* YTaO4 (space group P21): DFT-PBEsol (remark: without LO-TO splitting) highest zone-center phonon 786 cm-1 [lab value: YTaO4 (C2/c): highest zone-centre phonon = 825 cm⁻¹ (powder, Raman at room temperature)]
* InAs, (110) film, about 13 Å thick, with N for the outermost As: DFT-PBEsol work function 4.53 eV
* rhombohedral ordered CdS0.5Se0.5 (space group R-3m), (11-20) facet, 4.0 Å thick film: PET-OMat-S (machine-learned potential) surface energy 0.30 J/m2
* tetragonal FeCo6Pt (space group P4/mmm), neutral Co-site vacancy (V_Co) (next to 8 Co and 4 Pt), 32-atom supercell, referenced to the pure elements: DFT-PBEsol formation energy 1.47 eV
* hexagonal titanium monoselenide (TiSe) (space group P63/mmc), (10-10) facet, 5.8 Å thick film: DFT (LDA) work function 4.09 eV
* monoclinic HfSSe (space group C2/m), free-standing 2D crystal, 3-layer stack: rev-vdW-DF2 ionization potential 6.04 eV
* orthorhombic Cd2HgSSe2 (space group Imm2), (100) facet, 6.4 Å thick film: DFT-PBEsol surface energy 0.35 J/m2
* monoclinic ordered Si0.25Ge0.75S2 (space group C2), neutral S-site vacancy (V_S) (site 2 of 4), 24-atom supercell, referenced to the pure elements: r²SCAN+rVV10 (remark: doubtful: it includes the strain energy of another functional's geometry) formation energy 2.43 eV
* Sn2GeSi3N8 (space group Pm), neutral Si vacancy (site 2 of 3), 28-atom cell, from the pure elements: SevenNet-l3i5 (machine-learned potential) formation energy 10.65 eV
* monoclinic Pb3Sn2S3Se2 (space group Cm), neutral Pb-site vacancy (V_Pb) (site 2 of 3), 30-atom supercell, referenced to the pure elements: DFT (LDA) (remark: doubtful: it includes the strain energy of another functional's geometry) formation energy 2.10 eV
* rhombohedral Li5Bi (space group R32), neutral Bi-site vacancy (V_Bi), supercell of 24 atoms, under bismuth-rich conditions: DFT-PBE formation energy 2.48 eV
* CoZnTe2 (space group R3m): MACE-MPA-0 (machine-learned potential) volume 26.6 Å³/atom